First-principles data

PBEsol gives ordered Hg₀.₈Cd₀.₂S in R3m (remark: without LO-TO splitting) a top optical phonon of 286 cm⁻¹.

PBEsol predicts that NaLi₂LaP₂ in P3̄m1 (remark: without LO-TO splitting) has a top optical phonon of 402 cm⁻¹.

PBEsol predicts that Na₃Sr₃AsSb₂ in P6̄2m (remark: without LO-TO splitting) has a top optical phonon of 206 cm⁻¹.

PBEsol predicts that Ga7P2As3Sb2 in R3m (remark: without LO-TO splitting) has a top optical phonon of 350 cm⁻¹.

HSE06 predicts that Cs₂SrMnBr₆ in Fm3̄m (remark: without LO-TO splitting) has a top optical phonon of 170 cm⁻¹.

PET-OMat-S (machine-learned potential) gives Pt₄Ag in R3̄m (remark: without LO-TO splitting) a top optical phonon of 174 cm⁻¹.

PBEsol predicts that TiMoGeC₃ in P3m1 ((0001) biaxial strain, ε = -0.8%) (remark: without LO-TO splitting) has a top optical phonon of 797 cm⁻¹.

r2SCAN predicts that Cd₃Pt₄Ag in I4/mmm (remark: without LO-TO splitting) has a top optical phonon of 177 cm⁻¹.

r2SCAN gives NaCaCdInBr6 in R3 (remark: without LO-TO splitting) a top optical phonon of 191 cm⁻¹.

r2SCAN gives CdBeSSe in P3m1 (remark: without LO-TO splitting) a top optical phonon of 610 cm⁻¹.

PBEsol gives MoRu₇ in Fmm2 (remark: without LO-TO splitting) a top optical phonon of 262 cm⁻¹.

vdW-DF-C09 gives CuHg₂InSe₄ in I4̄ (remark: without LO-TO splitting) a top optical phonon of 215 cm⁻¹.

PBEsol gives TiCo₄Ag₃ in I4/mmm (remark: doubtful; without LO-TO splitting) a top optical phonon of 267 cm⁻¹.

r2SCAN+D3(BJ) gives ZnAt2 in P42/nmc (remark: without LO-TO splitting) a top optical phonon of 197 cm⁻¹.

PBEsol predicts that ordered Sc₀.₄Ga₀.₂Al₀.₄N in R3̄m (remark: without LO-TO splitting) has a top optical phonon of 740 cm⁻¹.

r2SCAN predicts that InGa₅P₃Bi₃ in P3m1 (remark: without LO-TO splitting) has a top optical phonon of 336 cm⁻¹.

PET-OMAD-S (machine-learned potential) predicts that rhombohedral SnTe (remark: without LO-TO splitting) has a top optical phonon of 32 cm⁻¹. When SnTe (rock salt, Fm-3m) is measured, the zone-centre TO phonon is 3.2 meV, or 25.8 cm⁻¹ (4 K).

PBEsol predicts that Ti2VSi2Ge in Cmmm (remark: without LO-TO splitting) has a top optical phonon of 391 cm⁻¹.

r2SCAN gives Y₂IrSi in Amm2 (-1% [001] uniaxial strain) (remark: without LO-TO splitting) a top optical phonon of 327 cm⁻¹.

SevenNet-l3i5 (machine-learned potential) predicts that ZrTiPbN₂ in Cmcm (at the lattice parameters of ZrTiPbO₂) (remark: doubtful: it relaxed to a cell whose proportions differ from the given one's by over 8%; without LO-TO splitting) has a top optical phonon of 625 cm⁻¹.

PBEsol predicts that V4Au2CN in P-3m1 (remark: without LO-TO splitting) has a top optical phonon of 733 cm⁻¹.

PBEsol gives RuRh₄Ti₅ in P4/mmm (remark: without LO-TO splitting) a top optical phonon of 295 cm⁻¹.

optB86b-vdW predicts that CsIrS₂ in P3̄m1 (remark: without LO-TO splitting) has a top optical phonon of 335 cm⁻¹.

r2SCAN predicts that MgZn₂Se₂Te in Imm2 (remark: without LO-TO splitting) has a top optical phonon of 281 cm⁻¹.

r2SCAN predicts that K₂PdF₆ in P3̄m1 (remark: without LO-TO splitting) has a top optical phonon of 591 cm⁻¹.

PBEsol predicts that rock-salt CsF in Fm3̄m (+1.6% [001] uniaxial strain) (remark: without LO-TO splitting) has a top optical phonon of 122 cm⁻¹. Experiment gives CsF (Fm-3m) a highest zone-centre phonon of 127 cm⁻¹ (film, far-infrared transmission).

r2SCAN gives Ba₂CaRuO₆ in I4/m (remark: not the ground state; doubtful; without LO-TO splitting) a top optical phonon of 760 cm⁻¹.

LDA predicts that antifluorite Be₂Si (remark: without LO-TO splitting) has a top optical phonon of 467 cm⁻¹.

PBEsol gives ordered SrRu₂Si₁.₅Ge₀.₅ in Amm2 (at p = 5 GPa) (remark: without LO-TO splitting) a top optical phonon of 418 cm⁻¹.

HSE06 gives YLaCu in Cmcm (remark: without LO-TO splitting) a top optical phonon of 134 cm⁻¹.

PBEsol gives PdTl₂F₆ in Fm3̄m (remark: without LO-TO splitting) a top optical phonon of 585 cm⁻¹.

HSE06 predicts that Sc₄As₃S in Cmmm (remark: without LO-TO splitting) has a top optical phonon of 294 cm⁻¹.